NiCo2Sn2 in P3m1 was studied in LDA, where its formation energy from the elements equals -0.1 eV atom⁻¹. Within PBEsol, Ca2CuO3 in Immm is found to have a formation energy from the elements of -2.3 eV atom⁻¹. Si3GeP4SeO in P1 was studied in PBE, where its formation energy from the elements equals -0.4 eV atom⁻¹. Within MACE-MPA-0 (machine-learned potential), ordered CoSi0.25Ge0.75 in R3 is found to have a formation energy from the elements of -0.3 eV atom⁻¹. Within PET-OMat-S (machine-learned potential), TaWB4 in P-6m2 is found to have a formation energy from the elements of -0.5 eV atom⁻¹. WHfS2Se2 in P3m1 was studied in PET-MAD-S 1.6 (machine-learned potential) (remark: doubtful: it includes the strain energy of another functional's geometry), where its formation energy from the elements equals -1.0 eV atom⁻¹. Within PBE, 15R-ZnS in R3m is found to have a formation energy from the elements of -0.8 eV atom⁻¹. In experiments on ZnS (sphalerite, F-43m), the formation enthalpy is -205.98 kJ/mol (298.15 K). Within LDA, Li2MgNb2O7 in I4/mmm is found to have a formation energy from the elements of -2.8 eV atom⁻¹. Within PET-OMat-S (machine-learned potential), AlB2N3 in R32 (remark: doubtful: it includes the strain energy of another functional's geometry) is found to have a formation energy from the elements of -0.8 eV atom⁻¹. Within PET-OMat-S (machine-learned potential), β-tritin tetranitride is found to have a formation energy from the elements of 0.3 eV atom⁻¹. wurtzite aluminium antimonide was studied in MACE-MPA-0 (machine-learned potential), where its formation energy from the elements equals -0.2 eV atom⁻¹. In experiments on AlSb (F-43m), the formation enthalpy is -50.4 kJ/mol. HfVMn in Imma was studied in PBE, where its formation energy from the elements equals -0.3 eV atom⁻¹.